NbO8TiV2 (space group Cmm2, orthorhombic) (+1.5% shear, axes [001] and [100]) was studied in r2SCAN+rVV10, where its total magnetic moment per atom equals 0.25 Bohr magnetons per atom.
Cl2Fe (space group R-3m, rhombohedral) ((0001) biaxial strain, ε = +0.75%) was studied in LDA (VWN), where its total magnetic moment per atom equals 1.33 Bohr magnetons per atom. In experiments on unstrained Cl2Fe (R-3m), the saturation moment per atom is 1.467 μB (single crystal, in a saturating field, 4.2 K, saturation magnetisation above the metamagnetic transition).
Within PBEsol, CuFeSe2 (space group P-42m, tetragonal) is found to have a total magnetic moment per atom of 0.00 Bohr magnetons per atom.
Within LAK, Ba2FeNbO6 (space group P4/mmm, tetragonal) (+1.6% equibiaxial strain in (110), other strain components zero) is found to have a total magnetic moment per atom of 0.49 Bohr magnetons per atom.
Mn2SeTe (space group P2/m, monoclinic) was studied in r²SCAN, where its total magnetic moment per atom equals 0.00 Bohr magnetons per atom.
Within PBEsol, Cr2SeTe (space group Pmn21, orthorhombic) is found to have a total magnetic moment per atom of 0.00 Bohr magnetons per atom.
Within LAK, Cu9Ni (space group P-6m2, hexagonal) is found to have a total magnetic moment per atom of 0.04 Bohr magnetons per atom.
Within r²SCAN, Ba3NiOP2 (space group P4/mmm, tetragonal) is found to have a total magnetic moment per atom of 0.27 Bohr magnetons per atom.
Mn5Pd3Pt2 (space group P2/m, monoclinic) ((010) biaxial strain, ε = +3.6%) was studied in PBE, where its total magnetic moment per atom equals 2.22 Bohr magnetons per atom.
BaO6PbRu2 (space group P4/nbm, tetragonal) was studied in PBE, where its total magnetic moment per atom equals 0.30 Bohr magnetons per atom.
CoFe (space group Imma, orthorhombic) was studied in PBEsol, where its total magnetic moment per atom equals 1.85 Bohr magnetons per atom. As measured, CoFe (ordered CsCl type, Pm-3m) has a saturation moment per atom of 2.5 μB (298 K, atomically ordered, approximate value).
Mn2OSe (space group C2, monoclinic) (keeping the Cu2OSe lattice) was studied in LDA, where its total magnetic moment per atom equals 1.29 Bohr magnetons per atom.